Calculated properties

We ran HSE06+D3 on In2SbAs (#26) and found that its computed E_g (direct) is 0.41 eV, its ρ_calc is 5.85 g/cm³ and its energy relative to competing phases is 24 meV atom⁻¹. Experiment gives InAs0.50Sb0.50 (alloy, zinc blende, F-43m) a band gap of 0.11 eV (film, 5 K, magneto-infrared transmission).

We ran DFT-PBE on BaSc2O4 (#11) and found that its ΔH_f is -3.3 eV atom⁻¹.

We ran DFT-r2SCAN on La2TiN3H (#71) and found that its average volume per atom is 14 A^3/atom.

When ScTiSn (#194) is calculated with DFT-PBE, the average volume per atom is 20 A^3/atom.

When BaSrPb (#62) is calculated with DFT-HSE06, the computed energy gap is 0.4 eV.

When TaWC2 (R3m) is calculated with DFT-r2SCAN, the ρ_calc is 14.91 g/cm³, the energy relative to competing phases is 155 meV atom⁻¹, the E_coh is 8.07 eV atom⁻¹ and the D(E_F) is 0.37 per eV per atom.

We ran r2SCAN+rVV10 on Ca2AuN (Cmcm) and found that its computed energy gap is 0.0 eV.

We ran DFT-HSE06 on SmCrTeO6 (#163) (remark: 4f levels left out) and found that its computed E_g (direct) is 4.73 eV.

We ran r2SCAN+rVV10 on KSb4F13 (I4/m) and found that its valence-band-edge weight projected onto antimony s orbitals is 33 %.

When VSbO4 (#109) is calculated with r2SCAN+U, the computed E_g (direct) is 1.30 eV.

When Cs2BiSbSe4 (#4) is calculated with r2SCAN+rVV10 (remark: the crystal is unstable), the ΔE for Se(s) release is 0.52 eV atom⁻¹.

We ran DFT-PBE on Gd2CrS4 (I-42d) and found that its ρ_calc is 4.75 g/cm³, its energy relative to competing phases is 101 meV atom⁻¹ and its E_coh is 4.97 eV atom⁻¹.